DFT results

Compound & Symmetry & measured & Method & a [Å] & c [Å] & Density [g/cm^3] & Average nearest-neighbor distance [Å] & min. Ag–1NN distance [Å] & Largest Ag–ligand distance in the first coordination shell [Å] \\
\hline
silver aluminium sulfide (AgAlS2) & P3m1 & a = 3.5, c = 6.84 Å (diffraction); AgAlS2 (chalcopyrite, I-42d): density 3.94 g/cm³ & GGA-PBEsol & 3.496 & 6.754 & 4.623 & 2.397 & 2.389 & 2.648 \\